Computed values

rev-vdW-DF2 gives MgGeO3 (P2_1/m, no. 11) ([010] axis strained uniaxially by -1.5%) a mean atomic volume of 12.1 A^3/atom. When unstrained MgGeO3 (C2/c) is measured, the volume is 10.88 Å³/atom (293 K, diffraction).

PBEsol gives HfZr3N4 (C2/m, no. 12) ([100] axis strained uniaxially by -0.75%) a mean atomic volume of 11.7 A^3/atom.

SevenNet-l3i5 (machine-learned potential) predicts that Ru2IrO6 (P-3m1, no. 164) has a mean atomic volume of 9.6 A^3/atom.

HSE06 predicts that MgZn6S6Se (R3m) (at 0.5 GPa) has a mean atomic volume of 20.6 A^3/atom.

r2SCAN+D3(BJ) gives MoW3SSe7 (P3m1, no. 156) a mean atomic volume of 20.2 A^3/atom.

PBEsol predicts that UNiP2 (P4/nmm, no. 129) has a mean atomic volume of 15.3 A^3/atom.

HSE06 predicts that V5Pt (C2/m, no. 12) has a mean atomic volume of 13.2 A^3/atom.

r2SCAN+rVV10 gives hexagonal SrNiO3 (P63/mmc) a mean atomic volume of 11.7 A^3/atom.

SevenNet-l3i5 (machine-learned potential) predicts that TiNb2 (Cmcm, no. 63) (-1% equibiaxial strain in (100)) has a mean atomic volume of 17.7 A^3/atom.

rev-vdW-DF2 predicts that BiPOS2 (P4/nmm) has a mean atomic volume of 18.2 A^3/atom.

rev-vdW-DF2 gives Nb3VS10 (Pm, no. 6) a mean atomic volume of 22.3 A^3/atom.

PET-OMAD-S (machine-learned potential) gives ScSbS2 (C2/c, no. 15) a mean atomic volume of 22.9 A^3/atom.

PBEsol gives B7Bi3As2Sb2 (R3m, no. 160) a mean atomic volume of 17.6 A^3/atom.

r2SCAN gives FrCu3S2 (P-3m1) a mean atomic volume of 28.2 A^3/atom.

PBEsol predicts that YCu4Ga (Cmmm, no. 65) has a mean atomic volume of 14.7 A^3/atom.

PBEsol predicts that AgAlS2 (Fdd2, no. 43) has a mean atomic volume of 20.7 A^3/atom. In the lab, AgAlS2 (P3m1) shows a volume of 18.14 Å³/atom (diffraction).

r2SCAN+rVV10 predicts that cubic perovskite KCdF3 has a mean atomic volume of 16.8 A^3/atom. Experiment gives KCdF3 (Pnma) a volume of 16.13 Å³/atom (diffraction).

MS-B86bl predicts that CaIrFeGe2 (I-4m2, no. 119) (remark: doubtful) has a mean atomic volume of 17.4 A^3/atom.

r2SCAN-L gives MoAs2 (Cmc2_1, no. 36) (+2% equibiaxial strain in (001)) a mean atomic volume of 17.8 A^3/atom. In the lab, unstrained MoAs2 (C2) shows a volume of 16.77 Å³/atom (diffraction).

PBEsol predicts that K2SrCd2Te4 (C2/m) (-2.4% biaxial strain in the (010) plane) has a mean atomic volume of 34.0 A^3/atom.

PBEsol predicts that PdNiIn2Bi (P3m1) (+0.75% biaxial strain in the (10-10) plane) has a mean atomic volume of 20.3 A^3/atom.

PBEsol gives RuRh8 (I4/mmm, no. 139) (+1% equibiaxial strain in (001)) a mean atomic volume of 13.6 A^3/atom.

PBEsol predicts that anatase-type ZrO2 (I41/amd) has a mean atomic volume of 14.2 A^3/atom. When ZrO2 (P21/c) is measured, the volume is 11.72 Å³/atom (diffraction).

PBEsol predicts that La4MgIn3 (R-3m, no. 166) has a mean atomic volume of 29.7 A^3/atom.